Task: estimate the r2SCAN+rVV10 result for orthorhombic SbCl3 (Pnma).
Answer: enthalpy of formation -1.10 eV atom⁻¹
When it is measured, the formation enthalpy is -91.3 kcal/mol (298 K).

Q: What does GGA-PBE give for tetragonal CrOHS (I41md)?
A: The enthalpy of formation is -1.04 eV atom⁻¹.

Task: estimate the GGA-PBE result for YPd2Cd (Fm-3m).
Answer: enthalpy of formation -0.73 eV atom⁻¹

Q: What does r²SCAN give for tetragonal Ni2TeI (P4mm)?
A: The enthalpy of formation is -0.08 eV atom⁻¹.

Task: estimate the GGA-PBE result for hexagonal CoCsBr3 (P63/mmc).
Answer: enthalpy of formation -0.95 eV atom⁻¹

Task: estimate the r²SCAN result for Mg2SiS4 (I-4).
Answer: enthalpy of formation -1.23 eV atom⁻¹

Q: What does r2SCANh give for La2ThN3Cl (R3m)?
A: The enthalpy of formation is -1.99 eV atom⁻¹.

Task: estimate the r²SCAN result for orthorhombic HfO2 (Pca21).
Answer: enthalpy of formation -3.82 eV atom⁻¹
Experiment gives HfO2 (monoclinic, P21/c) a formation enthalpy of -1145 kJ/mol.

Task: estimate the r²SCAN result for tetragonal Sn2PS (P4/mmm).
Answer: enthalpy of formation -0.17 eV atom⁻¹

Task: estimate the GGA-PBE result for tetragonal Zn4La (I4/mmm).
Answer: enthalpy of formation -0.33 eV atom⁻¹
As measured, Zn4La (Cmcm) has a formation enthalpy of -162 kJ/mol (powder, 298 K, solution calorimetry in liquid tin).

Task: estimate the r²SCAN result for YCuAl (P-62m).
Answer: enthalpy of formation -0.49 eV atom⁻¹

Task: estimate the r2SCAN+rVV10 result for orthorhombic InLaSr2S4 (Cmmm).
Answer: enthalpy of formation -2.05 eV atom⁻¹